First-principles data

r2SCAN meta-GGA gives AgSn₂ (Fm3̄m) a direction-averaged Drude plasma frequency of 8.360 eV and a direction-averaged ρλ of 9.009 10⁻¹⁶ Ω m².
DFT (PBEsol) gives B2 MgRh a direction-averaged Drude plasma frequency of 6.988 eV and a direction-averaged ρλ of 7.722 10⁻¹⁶ Ω m².
r2SCAN meta-GGA gives Nb₂B (P3̄m1) a direction-averaged Drude plasma frequency of 4.738 eV, an ω_p (basal plane) of 5.166 eV, an ω_p ∥ c of 3.737 eV, a direction-averaged ρλ of 9.807 10⁻¹⁶ Ω m², a basal-plane ρλ of 8.446 10⁻¹⁶ Ω m² and a c-axis resistivity–mean free path product of 14.47 10⁻¹⁶ Ω m².
r2SCAN meta-GGA predicts that SrCd (Pm3̄m) (shear strain of +2.25% between the [001] and [110] directions) (remark: doubtful: the differences between the cells may be largely numerical noise or rounding) has a direction-averaged Drude plasma frequency of 5.144 eV and a direction-averaged ρλ of 14.10 10⁻¹⁶ Ω m².
DFT (PBEsol) gives In (I4/mmm) (shear strain of +1.5% between the [001] and [100] directions) (remark: doubtful: the k-mesh, or the interpolation on it, may be too coarse) a direction-averaged Drude plasma frequency of 10.78 eV and a direction-averaged ρλ of 6.933 10⁻¹⁶ Ω m². In experiments on unstrained In (I4/mmm), the plasma energy is 10.9 eV (unrestricted Drude plus two-Lorentz fit).
DFT (PBEsol) predicts that LuAuGe (P6₃mc) (+1.5% equibiaxial strain in (0001)) has a direction-averaged Drude plasma frequency of 1.801 eV, an ω_p (basal plane) of 1.996 eV, an ω_p ∥ c of 1.330 eV, a direction-averaged ρλ of 75.20 10⁻¹⁶ Ω m², a basal-plane ρλ of 63.88 10⁻¹⁶ Ω m² and a c-axis resistivity–mean free path product of 116.5 10⁻¹⁶ Ω m².
DFT (PBEsol) gives rhombohedral Sb (-2% equibiaxial strain in (101̄0)) a direction-averaged Drude plasma frequency of 3.350 eV, an E_strained − E_unstrained of 5.096 meV per atom and a mean in-plane stress (negative in compression) of -1.443 GPa.
DFT (PBE) gives α-Ca (+1% equibiaxial strain in (111)) (remark: doubtful) a direction-averaged Drude plasma frequency of 4.547 eV and an ω_p (basal plane) of 4.683 eV.
DFT (PBEsol) predicts that VN (P6̄2m) (fixed TaN cell) has a direction-averaged Drude plasma frequency of 2.612 eV, an ω_p (basal plane) of 2.692 eV, an ω_p ∥ c of 2.445 eV, a direction-averaged ρλ of 20.15 10⁻¹⁶ Ω m², a basal-plane ρλ of 18.56 10⁻¹⁶ Ω m² and a c-axis resistivity–mean free path product of 24.33 10⁻¹⁶ Ω m². As measured, VN (Fm-3m) has a plasma energy of 8.04 eV (film, 295 K, Drude-Lorentz fit to published optical spectra).
DFT (PBEsol) predicts that LaIr2 (Fd-3m) has a direction-averaged Drude plasma frequency of 2.458 eV and a direction-averaged ρλ of 31.58 10⁻¹⁶ Ω m².
r2SCAN meta-GGA predicts that B2 RhY has a direction-averaged Drude plasma frequency of 4.548 eV and a direction-averaged ρλ of 14.77 10⁻¹⁶ Ω m².
DFT (PBEsol) predicts that Na₂In (I4/mcm) has a direction-averaged Drude plasma frequency of 5.596 eV, an ω_p (basal plane) of 3.700 eV, an ω_p ∥ c of 8.158 eV, a direction-averaged ρλ of 15.57 10⁻¹⁶ Ω m², a basal-plane ρλ of 29.98 10⁻¹⁶ Ω m² and a c-axis resistivity–mean free path product of 7.942 10⁻¹⁶ Ω m².
DFT (PBE) gives Pt (Fm3̄m) a direction-averaged Drude plasma frequency of 8.479 eV, a direction-averaged ρλ of 3.546 10⁻¹⁶ Ω m², a Hill-averaged Poisson ratio of 0.409, a longitudinal sound velocity v_l (polycrystalline) of 3.912 km s⁻¹, a transverse sound velocity v_t of the polycrystalline aggregate of 1.536 km s⁻¹ and a θ_D^el of 207.2 K. When it is measured, the plasma energy is 5.15 eV (fcc, optical), the Poisson's ratio is 0.377 (293 K), the longitudinal speed of sound is 3.96 km/s (298 K), the transverse speed of sound is 1690 m/s (fcc) and the Debye temperature is 240 K (low-temperature value).
DFT (PBEsol) predicts that In₂Ni (I4/mcm) (fixed Zr₂Ni cell) has a direction-averaged Drude plasma frequency of 6.629 eV, an ω_p (basal plane) of 7.032 eV, an ω_p ∥ c of 5.737 eV, a direction-averaged ρλ of 9.679 10⁻¹⁶ Ω m², a basal-plane ρλ of 8.866 10⁻¹⁶ Ω m² and a c-axis resistivity–mean free path product of 11.85 10⁻¹⁶ Ω m².
DFT (PBEsol) gives RuCuAl₄ (I422) a direction-averaged Drude plasma frequency of 5.774 eV, an ω_p (basal plane) of 6.386 eV, an ω_p ∥ c of 4.297 eV, a direction-averaged ρλ of 9.650 10⁻¹⁶ Ω m², a basal-plane ρλ of 8.002 10⁻¹⁶ Ω m² and a c-axis resistivity–mean free path product of 16.41 10⁻¹⁶ Ω m².
DFT (PBEsol) gives hcp La a direction-averaged Drude plasma frequency of 5.313 eV, an ω_p (basal plane) of 5.147 eV, an ω_p ∥ c of 5.631 eV, a direction-averaged ρλ of 8.257 10⁻¹⁶ Ω m², a basal-plane ρλ of 8.817 10⁻¹⁶ Ω m² and a c-axis resistivity–mean free path product of 7.325 10⁻¹⁶ Ω m².
DFT (PBEsol) gives NbWMo2 (Fm-3m) a direction-averaged Drude plasma frequency of 7.703 eV, a direction-averaged ρλ of 7.047 10⁻¹⁶ Ω m², a Hill-averaged Poisson ratio of 0.305, a longitudinal sound velocity v_l (polycrystalline) of 5.909 km s⁻¹, a transverse sound velocity v_t of the polycrystalline aggregate of 3.132 km s⁻¹ and a θ_D^el of 414.8 K.
DFT (PBEsol) predicts that ScAuGe (P6₃mc) has a direction-averaged Drude plasma frequency of 1.522 eV, an ω_p (basal plane) of 1.678 eV, an ω_p ∥ c of 1.146 eV, a direction-averaged ρλ of 73.41 10⁻¹⁶ Ω m², a basal-plane ρλ of 73.74 10⁻¹⁶ Ω m² and a c-axis resistivity–mean free path product of 72.78 10⁻¹⁶ Ω m².
r2SCAN meta-GGA predicts that D022 NbPd₃ (I4/mmm) (shear strain of +1.2% between the [001] and [110] directions) (remark: doubtful: the differences between the cells may be largely numerical noise or rounding) has a direction-averaged Drude plasma frequency of 4.474 eV and a direction-averaged ρλ of 13.78 10⁻¹⁶ Ω m².
DFT (PBEsol) predicts that TiMoSi (I41md) has a direction-averaged Drude plasma frequency of 2.759 eV, an ω_p (basal plane) of 3.002 eV, an ω_p ∥ c of 2.192 eV, a direction-averaged ρλ of 19.69 10⁻¹⁶ Ω m², a basal-plane ρλ of 17.38 10⁻¹⁶ Ω m² and a c-axis resistivity–mean free path product of 26.84 10⁻¹⁶ Ω m².
DFT (PBEsol) predicts that Ti₃CdC (Pm3̄m) has a direction-averaged Drude plasma frequency of 3.245 eV, a direction-averaged ρλ of 14.08 10⁻¹⁶ Ω m², a Hill-averaged Poisson ratio of 0.220, a longitudinal sound velocity v_l (polycrystalline) of 7.090 km s⁻¹, a transverse sound velocity v_t of the polycrystalline aggregate of 4.248 km s⁻¹ and a θ_D^el of 571.1 K.
DFT (PBEsol) predicts that L12 ScAl₃ (Pm3̄m) has a direction-averaged Drude plasma frequency of 5.766 eV, a direction-averaged ρλ of 13.06 10⁻¹⁶ Ω m², a Hill-averaged Poisson ratio of 0.184, a longitudinal sound velocity v_l (polycrystalline) of 7.824 km s⁻¹, a transverse sound velocity v_t of the polycrystalline aggregate of 4.870 km s⁻¹ and a θ_D^el of 623.0 K. Experiment gives it a Poisson's ratio of 0.22 (L1_2, 298 K).
DFT (PBEsol) gives B2 RuSi (uniaxially strained by +1.5% along [110], zero transverse strain) a direction-averaged Drude plasma frequency of 5.517 eV, a direction-averaged ρλ of 17.60 10⁻¹⁶ Ω m², an E_strained − E_unstrained of 3.329 meV per atom and a uniaxial stress σ (positive in tension) of 5.717 GPa.
r2SCAN meta-GGA gives NaTl-type LiGa a direction-averaged Drude plasma frequency of 1.990 eV and a direction-averaged ρλ of 77.42 10⁻¹⁶ Ω m².
DFT (PBEsol) predicts that CaGaO (P4/nmm) has a direction-averaged Drude plasma frequency of 5.984 eV, an ω_p (basal plane) of 7.283 eV, an ω_p ∥ c of 1.156 eV, a direction-averaged ρλ of 15.66 10⁻¹⁶ Ω m², a basal-plane ρλ of 10.66 10⁻¹⁶ Ω m² and a c-axis resistivity–mean free path product of 256.2 10⁻¹⁶ Ω m².
DFT (PBEsol) predicts that kotulskite (PdTe) (P63/mmc) (remark: doubtful) has a direction-averaged Drude plasma frequency of 5.942 eV and an ω_p (basal plane) of 5.453 eV.
AM05 gives B2 IrAl (Pm3̄m) (pressurized to 4 GPa) a direction-averaged Drude plasma frequency of 4.354 eV and a direction-averaged ρλ of 23.46 10⁻¹⁶ Ω m².
DFT (PBEsol) gives BaSi₄ (I4/mmm) a direction-averaged Drude plasma frequency of 6.697 eV, an ω_p (basal plane) of 7.470 eV, an ω_p ∥ c of 4.788 eV, a direction-averaged ρλ of 10.57 10⁻¹⁶ Ω m², a basal-plane ρλ of 9.012 10⁻¹⁶ Ω m² and a c-axis resistivity–mean free path product of 16.14 10⁻¹⁶ Ω m².
DFT (PBEsol) gives LaCuSi (P6₃/mmc) a direction-averaged Drude plasma frequency of 2.484 eV, an ω_p (basal plane) of 2.864 eV, an ω_p ∥ c of 1.453 eV, a direction-averaged ρλ of 33.61 10⁻¹⁶ Ω m² and a basal-plane ρλ of 26.84 10⁻¹⁶ Ω m².
DFT (PBEsol) gives AgSn (P-3m1) (on the lattice of AgAl) a direction-averaged Drude plasma frequency of 10.61 eV, an ω_p (basal plane) of 11.01 eV, an ω_p ∥ c of 9.753 eV, a direction-averaged ρλ of 6.264 10⁻¹⁶ Ω m², a basal-plane ρλ of 5.854 10⁻¹⁶ Ω m² and a c-axis resistivity–mean free path product of 7.287 10⁻¹⁶ Ω m².
r2SCAN meta-GGA predicts that Re (Fm3̄m) has a direction-averaged Drude plasma frequency of 9.614 eV, a direction-averaged ρλ of 4.678 10⁻¹⁶ Ω m², a Hill-averaged Poisson ratio of 0.281, a longitudinal sound velocity v_l (polycrystalline) of 5.586 km s⁻¹, a transverse sound velocity v_t of the polycrystalline aggregate of 3.082 km s⁻¹ and a θ_D^el of 417.0 K. Experiment gives Re (P63/mmc) a Poisson's ratio of 0.293 and a Debye temperature of 416 K (low temperature). Experiment gives Re (hcp, P63/mmc) a longitudinal speed of sound of 5360 m/s (293 K) and a transverse speed of sound of 2930 m/s.
DFT (PBEsol) predicts that In₃N₂P (P3m1) (remark: doubtful) has a direction-averaged Drude plasma frequency of 1.817 eV, an ω_p (basal plane) of 2.027 eV, an ω_p ∥ c of 1.298 eV and a c-axis resistivity–mean free path product of 123.8 10⁻¹⁶ Ω m².